{"formula": "Hg3ZnS2Se2", "sg": "Cmm2", "xc": "GGA-PBEsol", "calculated energy band gap [eV]": 0.0}
{"formula": "Be2CuAlTe4", "sg": "I-42m", "xc": "GGA-PBEsol", "compression modulus [GPa]": 59}
{"formula": "C2BiO3", "sg": "C2/m", "xc": "r2SCAN+D4", "harmonic average of the effective mass of holes over crystal directions [m_e]": 0.696}
{"formula": "NaIn3As2Te2", "sg": "P-4m2", "xc": "GGA-PBEsol", "E_f [eV/atom]": -0.3}
{"formula": "Sc2AlN3", "sg": "I4/mmm", "case": "external pressure of 4.5 GPa", "xc": "HSE", "remark": "without LO-TO splitting", "highest Γ-point phonon frequency [cm^-1]": 763}
{"formula": "CsBaBr3", "sg": "R-3c", "case": "on the lattice of CsPbBr3", "xc": "B3LYP", "maximum zone-centre phonon frequency ω_max of the modelled cell [cm^-1]": 159.4}
{"formula": "Ca2AgGa", "sg": "Fm-3m", "xc": "rev-vdW-DF2", "frequency of the lowest Γ-point optical mode (negative values denote imaginary frequencies) [cm^-1]": 71.54}
{"formula": "KLu2FeS6", "sg": "R-3", "xc": "r²SCAN", "net magnetic moment μ [Bohr magnetons per atom]": 0.3}
{"formula": "SrSiN2", "sg": "I-42d", "xc": "PET-OMat-S+D3(BJ) (machine-learned potential)", "average volume per atom [Å³ per atom]": 13, "measured": "SrSiN2 (P21/c): volume 13.81 Å³/atom (diffraction)"}
{"formula": "MgPt3In2", "sg": "P-3m1", "xc": "r²SCAN", "DOS near E_F (about ±0.2 eV) [states/eV per atom]": 0.341, "direction-averaged Drude plasma frequency [eV]": 7.696, "basal-plane Drude plasma energy ħω_p [eV]": 7.709, "Drude ħω_p (c-axis component) [eV]": 7.669, "direction-averaged ρλ [10⁻¹⁶ Ω m²]": 8.779, "ρλ figure of merit for basal-plane transport [10⁻¹⁶ Ω m²]": 8.733}
{"formula": "Li4Al3", "sg": "Immm", "xc": "GGA-PBEsol", "average volume per atom [Å³ per atom]": 16}
{"formula": "Sc2Ti4O11", "sg": "C2/m", "xc": "GGA-PBEsol", "compression modulus [GPa]": 164}